HfZr2SiO8 (I-42m) by PBEsol (remark: without LO-TO splitting) => ω_max(Γ) 828 cm^-1
lanthanum hafnium arsenide LaHfAs2 (R-3m) by r²SCAN => average volume per atom 23.9 A^3/atom
Ag2SbOF5 (Imm2) by PBEsol => conduction-band effective mass 0.53 m₀
CuAsS (P-3m1), biaxial ε∥ = -2.4%, (10-10) plane by MACE-MPA-0 (machine-learned potential) => E(ε) − E(0) 7.911 meV/atom, ⟨σ∥⟩ (tension positive) -2.649 GPa
infinite-layer SrCuO2, biaxial ε∥ = -0.8%, (001) plane by r²SCAN => softest optical mode frequency at q = 0 (negative if unstable) 156.6 cm^-1
intermetallic Ti2CuPd5 (I4/mmm), biaxial ε∥ = -2.4%, (001) plane by HSEsol => average volume per atom 13.8 A^3/atom
Hf2Au2CuZnAl2 (P-4m2) by PBEsol => softest optical mode frequency at q = 0 (negative if unstable) 12.65 cm^-1
CdSnGeZnO4 (Pm), shear strain of +3% between the [010] and [001] directions by r²SCAN => softest optical mode frequency at q = 0 (negative if unstable) 54.92 cm^-1, mean high-frequency relative permittivity 7.587, static refractive index n(0) averaged over directions 2.755
RuNiGe2 (P4/mmm) by PBEsol => D(E) averaged from about 0.2 eV below to about 0.2 eV above EF 0.507 states/eV per atom, average vF 4.234 10⁵ m/s, Hill shear modulus 46.81 GPa, VRH-averaged elastic modulus E 130.0 GPa, elastic stiffness constant C11 283.0 GPa, elastic stiffness constant C12 143.1 GPa
Zn2Hg2Se3Te (P3m1) by Stillinger-Weber (force field) => bulk modulus K 58 GPa
In2SeS (Cm), -1% uniaxial deformation along [010] by r2SCAN+D3(BJ) => average strain perpendicular to the loading direction 0.492 %
Sn4Se3S3 (P2/m) by BEEF-vdW => bulk modulus K 18 GPa
lead silicide PbSi3 (P-4m2), at the lattice parameters of SnSi3 by MS-PBEl => D(E) averaged from about 0.2 eV below to about 0.2 eV above EF 0.037 states/eV per atom
CdGeTeO6 (P312) by HSE06 => unit-cell parameter a 5.038 Å, length of lattice vector c 4.910 Å, density ρ 6.286 g/cm3, mean nearest-neighbour (NN) spacing 1.947 Å
Si2GeP4 (Imma) by r²SCAN => heat of formation 0.11 eV/atom
Li2ZnGeTe4 (I-4) by PET-OMat-S (machine-learned potential) => average volume per atom 30.7 A^3/atom
MnGaGe (P4/nmm), -1.6% uniaxial strain along [100] by r²SCAN (remark: without LO-TO splitting) => ω_max(Γ) 262 cm^-1
In3Al3P2Sb4 (P3m1) by PBEsol => elastic stiffness constant C44 21.66 GPa, Hill-averaged Poisson ratio 0.291, empirically estimated Vickers hardness 3.987 GPa, longitudinal sound velocity vl (polycrystalline) 4.366 km/s, polycrystalline transverse sound velocity 2.370 km/s, elastic Debye temperature θD 257.2 K
zirconium titanium lead nitride ZrTiPbN2 (Cmcm), at the lattice parameters of ZrTiPbO2 by PBEsol => mean nearest-neighbour (NN) spacing 2.223 Å, avg. NN distance at the N site (4 neighbors) 2.013 Å
CuAu-ordered CuInS2 (P-4m2), -1.5% biaxial strain in the (110) plane by PBEsol (remark: without LO-TO splitting) => ω_max(Γ) 308 cm^-1; vs measured: unstrained CuInS2 (I-42d): highest zone-centre phonon 328 cm⁻¹ (infrared spectroscopy)
ZrTi3N2 (Imma) by MACE-MPA-0 (machine-learned potential) => softest optical mode frequency at q = 0 (negative if unstable) 66.16 cm^-1
intermetallic WRh2Al (I4/mmm) by PBEsol (remark: without LO-TO splitting) => ω_max(Γ) 317 cm^-1
alpha-zirconium monosilicide (Pnma) by r²SCAN => polycrystalline transverse sound velocity 4.204 km/s, elastic Debye temperature θD 532.3 K
InAlBP3 (Cm) by LDA (remark: doubtful: it includes the strain energy of another functional's geometry) => heat of formation -0.23 eV/atom
Hf2SnSSe5 (P3m1) by LDA => average volume per atom 23.5 A^3/atom
intermetallic NbRu2In (Fm-3m) by PET-OMat-S (machine-learned potential) => heat of formation -0.23 eV/atom
Hf2AlSiGe (Imm2) by PET-OMat-S (machine-learned potential) => heat of formation -0.56 eV/atom
SiO2 (Ibam), at 6 GPa by optB86b-vdW => calculated smallest direct gap 5.280 eV; vs measured: SiO2 (P42/mnm) at ambient pressure: optical gap 8.75 eV (single crystal, 290 K, optical absorption threshold)
Al3PAsSb (C222) by HSE06 => calculated band gap Eg 1.52 eV
intermetallic Pd5Ag2Cu (I4/mmm) by PBEsol => average volume per atom 14.7 A^3/atom
NbNiGe (P-62m) by PET-OMat-S (machine-learned potential) (remark: without LO-TO splitting) => ω_max(Γ) 283 cm^-1
Ti4C3N (P4/mmm) by PBEsol => average volume per atom 9.7 A^3/atom